| compound | symmetry | case | theory | remark | result | measured |
|---|---|---|---|---|---|---|
| BeGeW₂Te₆ | Cm | - | r2SCAN+rVV10 | - | volumetric mass density 7.81 g cm⁻³; energy relative to competing phases 227 meV per atom; atomisation energy per atom 3.92 eV per atom; D(E_F) 0.40 per eV per atom | - |
| SrLaAl | P4̄m2 | - | r²SCAN | - | formation energy -0.3 eV per atom | - |
| Mg₃Be₄CO₂N₂ | R3̄m | - | AFQMC on cohesion (with the RPA's size correction) | - | AFQMC cohesive energy 5.04 eV per atom; correlation fraction of the cohesive energy (E_coh^corr/E_coh) 30 % | - |
| MnFe3In4O12 | Pmmn | - | r2SCAN+U | - | spin-spiral stabilization energy relative to the most stable collinear configuration 4.4 meV per magnetic atom; twist rate of the spin spiral 221 ° per nm; spin-spiral wavelength λ 16 Å; spin-spiral turn angle between the closest neighbors that turn, measured from collinear alignment 75 ° | - |
| BaMgPb | P4/nmm | - | r²SCAN | - | rigidity modulus 21 GPa; Young's modulus 51 GPa | - |
| Au₂Sn₂O₃ | I2₁3 | - | r2SCAN+rVV10 | - | volume 20 A^3/atom | - |
| CsFeMoO5 | P21 | - | r²SCAN | - | rigidity modulus 6 GPa; Young's modulus 17 GPa | - |
| YC₃N₅ | Pmmn | - | r2SCAN+rVV10 | - | total magnetic moment per atom 0.0 Bohr magnetons per atom | - |
| Nb₄Fe₄CoSb₄ (110) | P4̄3m | - | r2SCAN+rVV10 | - | surface energy σ 1.9 J/m^2 | - |
| ThMn2GeSi | I4mm | - | r²SCAN | - | total magnetic moment per atom 0.0 Bohr magnetons per atom | - |
| WRu₃ (101̄0) | P6̄m2 | - | r²SCAN | - | surface energy σ 2.9 J/m^2 | - |
| alpha-Cr₂O₃ | - | - | HSE06 | - | maximum atomic magnetic moment μ_max 2.42 Bohr magnetons; μ_0M_s 0.00 T; energy by which FM order is favored over the best competing order -58 meV per magnetic atom | ordered moment 2.48 μB (for Cr, spherical neutron polarimetry) |
| YVI₅ | P2/c | - | r2SCAN+U+rVV10 | - | calculated bandgap 2.4 eV | - |
| Sc3B | Pmmm | - | r²SCAN | the magnetic order is undecided | maximum atomic magnetic moment μ_max 0.67 Bohr magnetons; μ_0M_s 0.06 T; spin polarization ratio at the Fermi energy (absolute value) 19 %; energy by which FM order is favored over the best competing order -3 meV per magnetic atom | - |
| Cr2VO5 | Cm | - | r2SCAN+U | - | calculated E_g^dir 1.01 eV | - |
| SrAg₂F₄ | P4/mmm | - | r2SCAN+rVV10 | - | total magnetic moment per atom 0.0 Bohr magnetons per atom | - |
| CoS2 | P-3m1 | - | r2SCAN+rVV10 | - | volumetric mass density 4.57 g cm⁻³; energy relative to competing phases 138 meV per atom; atomisation energy per atom 4.08 eV per atom; D(E_F) 0.72 per eV per atom | CoS2 (cattierite, Pa-3): density 4.8213 g/cm³ (X-ray density) |
| ScPtGa | Pnma | - | r²SCAN | - | formation energy -1.2 eV per atom | - |
| NbVSe6 | Pm | - | r2SCAN+rVV10 | - | volumetric mass density 6.10 g cm⁻³; energy relative to competing phases 40 meV per atom; atomisation energy per atom 4.18 eV per atom; D(E_F) 0.25 per eV per atom | - |
| Rh2As | Fm-3m | - | r²SCAN | - | total magnetic moment per atom 0.0 Bohr magnetons per atom | - |
| KCoPO₄·H₂O | Pc | - | r2SCAN+U | - | volumetric mass density 3.18 g cm⁻³; energy relative to competing phases 1 meV per atom | - |
| LiAlSe₂ | I4̄2d | - | HSEsol | - | formation energy -1.2 eV per atom | - |
| Co₃FeF₁₂ | P1̄ | - | r2SCAN+U | - | bulk modulus 36 GPa | - |
| RbAlSiTe₄ | I222 | - | HSE06 | - | calculated E_g^dir 1.88 eV | - |
| TaIr₁₂In₃B₂ | R3m | - | r²SCAN | - | volumetric mass density 18.21 g cm⁻³; atomisation energy per atom 6.59 eV per atom; D(E_F) 0.36 per eV per atom | - |
| CuIn₂WO₄ | P2₁/c | - | r²SCAN | - | formation energy -1.4 eV per atom | - |
| Zn₃InN₃ | P4̄m2 | - | r²SCAN | - | total magnetic moment per atom 0.0 Bohr magnetons per atom | - |
| CaNbV₂N₅ | Cmcm | double counting: fixed, bands: r2scan, kelvin: 600 | r2SCAN+DMFT at 600 K with a fixed double counting, paramagnetic | - | energy gap from paramagnetic DMFT 0.0 eV; DMFT quasiparticle mass enhancement m*/m_b 1.34; Sommerfeld coefficient γ per formula unit from DMFT 22.2 mJ/(mol K²); largest long-time local moment (z component, paramagnetic DMFT) 0.32 Bohr magnetons; max. local √⟨m_z²⟩ (DMFT) 1.65 Bohr magnetons | - |
| Al₂O₃ (010) | Cmc2₁ | - | r²SCAN | - | surface energy σ 1.4 J/m^2 | Al2O3 (phase not stated): mean surface energy 0.905 J/m² (polycrystal) |
| NiIn₂Te₄ | R3̄m | - | r2SCAN+rVV10 | - | rigidity modulus 16 GPa; Young's modulus 41 GPa | - |
| Nb₅B₃ | Pmc2₁ | - | r²SCAN | - | volume 13 A^3/atom | - |
| Cu3Be2O5 | Pmmm | - | r2SCAN+U | - | volumetric mass density 5.26 g cm⁻³; energy relative to competing phases 29 meV per atom | - |